First-principles data

According to DFT (PBEsol), Pt3Se2 (space group R32) has a formation energy from the elements of -0.09 eV per atom. At the RPA@r²SCAN level, CrMnAl (space group I4mm) shows a formation energy from the elements of -0.22 eV per atom. At the DFT (LDA) level, Ti3Si (space group Fm-3m) shows a formation energy from the elements of -0.39 eV per atom. According to DFT (r2SCAN), NbCo4Ge3 (space group I4/mmm) (remark: doubtful: it relaxed to a cell whose proportions differ from the given one's by over 8%) has a formation energy from the elements of -0.06 eV per atom. According to MS0, Pb3MgS4 (space group Pmm2) (remark: doubtful: it includes the strain energy of another functional's geometry) has a formation energy from the elements of -0.70 eV per atom. According to DFT (r2SCAN), rhombohedral perovskite lanthanum chromium oxide has a formation energy from the elements of -3.22 eV per atom. In the lab, LaCrO3 (Pnma) shows a formation enthalpy of -1536 kJ/mol (298.15 K, from solid-state cell emf measured at 875-1175 K). At the DFT (r2SCAN) level, Pb2Cu2Cr2TeS5 (space group Pm) shows a formation energy from the elements of -0.59 eV per atom. At the rVV10 level, Si2SbTe2Se (space group Pm) shows a formation energy from the elements of 0.09 eV per atom. At the PET-OMat-S (machine-learned potential) level, Mn2FeAl3 (space group P4/mmm) shows a formation energy from the elements of -0.30 eV per atom. At the DFT (PBEsol) level, Cs2TlGaCl6 (space group P4/mmm) shows a formation energy from the elements of -1.38 eV per atom. According to PET-MAD-S 1.6 (machine-learned potential), Ag2HgZrS2Te2 (space group C2) has a formation energy from the elements of -0.54 eV per atom. At the SevenNet-l3i5 (machine-learned potential) level, Li3MgRu4Zn4 (space group Cm) shows a formation energy from the elements of 0.01 eV per atom. At the DFT (LDA) level, Zn6TeS5 (space group P31m) shows a formation energy from the elements of -0.74 eV per atom. According to PET-MAD-S 1.6 (machine-learned potential), NbRh (space group Cmmm) has a formation energy from the elements of -0.41 eV per atom. According to rSCAN, FeTa2Ga2 (space group P4/mbm) (remark: doubtful: it includes the strain energy of another functional's geometry) has a formation energy from the elements of -0.13 eV per atom. At the SOGGA level, Ba2Ca2Cd2AsPBi2 (space group Cm) shows a formation energy from the elements of -0.83 eV per atom. According to HSE06+D3(BJ), Ti2SiBiTe2 (space group P-4m2) has a formation energy from the elements of -0.49 eV per atom. At the WC level, Hf2Pt6B (space group Fm-3m) (remark: doubtful: it includes the strain energy of another functional's geometry) shows a formation energy from the elements of -0.78 eV per atom. According to DFT (LDA), Na2BeGeP2 (space group P3m1) has a formation energy from the elements of -0.38 eV per atom. According to SevenNet-l3i5 (machine-learned potential), Sc2In3AlN6 (space group P3m1) has a formation energy from the elements of -0.65 eV per atom. According to PBEsol+D3(BJ), AuCuIn2Se2Te2 (space group C2) (remark: doubtful: it includes the strain energy of another functional's geometry) has a formation energy from the elements of -0.15 eV per atom. According to r²SCAN-L, Hf2Ta2S5Se3 (space group P3m1) (remark: doubtful: it includes the strain energy of another functional's geometry) has a formation energy from the elements of -1.32 eV per atom. At the DFT (r2SCAN) level, NaMn3O6 (space group C2/m) shows a formation energy from the elements of -2.05 eV per atom. At the LAK level, WMoRuCu (space group Pmm2) (remark: doubtful: it includes the strain energy of another functional's geometry) shows a formation energy from the elements of 0.23 eV per atom.